Simulation summary

Compound	Symmetry	Case	measured	Functional	Calculated band gap [eV]
Sc2SbAsO6	R3m	biaxially strained by -0.8% in the (10-10) plane	-	hybrid DFT (HSE06)	5.14
NaPt3B	P6/mmm	-	-	mBEEF	0.00
triclinic Mg2V2O7	-	uniaxial strain ε = +1.6% along [100]	-	HISS	5.00
GeSe2O6	P21/c	+1% (100) biaxial strain, out-of-plane dimension fixed	unstrained GeSe2O6 (P21/c): band gap 5.27 eV (powder, optical diffuse reflectance)	hybrid DFT (HSE06)	5.72
Pt2CuGa	Fm-3m	-	-	DFT (LDA)	0.00
Ti3S2Se4	P3m1	on the lattice of Zr3S2Se4	-	HSE06+D3(BJ)	0.83
LiNbO3-type ZnTiO3	R3c	uniaxial strain ε = -1.5% along [0001]	unstrained ZnTiO3 (R-3): band gap 3.1 eV	hybrid DFT (HSE06)	4.57
SnSe2	C2221	-	SnSe2 (P-3m1): band gap 1.03 eV (n-type)	hybrid DFT (HSE06)	1.82
ordered PbS0.25Te0.75	R3m	-	-	GAM	0.57
BiSeBr	P63mc	biaxially strained by +0.75% in the (0001) plane	unstrained BiSeBr (Pnma): optical gap 1.54 eV (light polarised E perpendicular to c)	HSE06+D3	1.94
SrGa2Si2	P-3m1	-	-	DFT (r2SCAN)	0.00
ordered Ge0.6Si0.4	R-3m	biaxially strained by +1.5% in the (0001) plane	Ge0.6Si0.4 (alloy, amorphous): optical gap 1.53 eV (film, hydrogenated (about 10 at.% H), E04 gap (absorption 10^4 cm-1), photothermal deflection spectroscopy)	optB88-vdW	0.33